Q: What does DFT-PBE give for Tl2As2SnS6 (P-3) (-1.2% biaxial strain in the (0001) plane)?
A: The volume is 27 Å³ per atom.
In experiments on unstrained Tl2As2SnS6 (P-3), the volume is 25.17 Å³/atom (diffraction).

Q: What does DFT-r2SCAN give for O6Pb2SnTi (P4mm, #99)?
A: The volume is 13 Å³ per atom.

Task: estimate the optB88-vdW result for GaAlAsSb (P3m1) (-2% biaxial strain in the (0001) plane).
Answer: volume 26 Å³ per atom

Q: What does PET-OMat-S (machine-learned potential) give for MgCoO2 (R3m) (remark: not the ground state)?
A: The volume is 12 Å³ per atom.

Q: What does vdW-DF2 give for CoCu3 (R-3m, #166) (-3% (11-20) biaxial strain)?
A: The volume is 12 Å³ per atom.

Task: estimate the PBE+D3(BJ) result for NiAs-type BaO (P6_3/mmc, #194) (+0.5% (0001) biaxial strain).
Answer: volume 21 Å³ per atom

Q: What does DFT (LDA) give for ordered GaP0.5Sb0.5 (P-4m2, #115)?
A: The volume is 24 Å³ per atom.

Q: What does DFT-PBE give for MgO6Zn5 (Cm, #8) (-1.2% (001) biaxial strain)?
A: The volume is 12 Å³ per atom.

Task: estimate the PBE+D3 result for hexagonal LiZnSb (P63mc) (at 6 GPa).
Answer: volume 18 Å³ per atom

Task: estimate the DFT-PBE result for N2NbZr (I4_1/amd, #141).
Answer: volume 11 Å³ per atom

Q: What does PET-OMat-S (machine-learned potential) give for In (I4/mmm, #139)?
A: The volume is 28 Å³ per atom.
As measured, In (I4/mmm) has a volume of 25.49 Å³/atom (diffraction).

Q: What does DFT-PBEsol give for Ba2FeHgS4 (P4/mmm, #123) (+0.5% (110) biaxial strain)?
A: The volume is 27 Å³ per atom.

Task: estimate the RPBE result for ordered Hf0.5Zr0.5 (Cmmm, #65) (at 4.5 GPa).
Answer: volume 22 Å³ per atom

Q: What does WC give for cubic SrF2 (Fm-3m) (+1% biaxial strain in the (110) plane)?
A: The volume is 16 Å³ per atom.
Measurements on unstrained SrF2 (Fm-3m) find a volume of 15.54 Å³/atom (diffraction).

Q: What does r2SCAN+rVV10 give for CdPbSe2 (P-6m2, #187)?
A: The volume is 35 Å³ per atom.

Q: What does DFT-PBEsol give for antiperovskite Ca3SnO (Pm-3m)?
A: The volume is 22 Å³ per atom.
Measurements on it find a volume of 22.59 Å³/atom (diffraction).

Task: estimate the PET-OMAD-S (machine-learned potential) result for O5TiW (I4mm, #107) (at 16 GPa).
Answer: volume 15 Å³ per atom

Q: What does DFT-PBEsol give for BiCl6Cs2In (P4/mmm, #123)?
A: The volume is 34 Å³ per atom.

Task: estimate the DFT-PBE result for Al4Cd15Fe (R3, #146).
Answer: volume 21 Å³ per atom

Q: What does DFT-PBE give for CaCuOS (Pmmm, #47)?
A: The volume is 17 Å³ per atom.

Task: estimate the EAM (force field) result for WCu (Pm-3m).
Answer: volume 14 Å³ per atom

Task: estimate the DFT-PBEsol result for Al2Ni (P-3m1, #164) (+1% (0001) biaxial strain).
Answer: volume 14 Å³ per atom

Q: What does MACE-MPA-0 (machine-learned potential) give for HfMoN3Zr (P3m1, #156)?
A: The volume is 11 Å³ per atom.

Task: estimate the DFT-PBEsol result for C3Ta2W (Immm, #71).
Answer: volume 11 Å³ per atom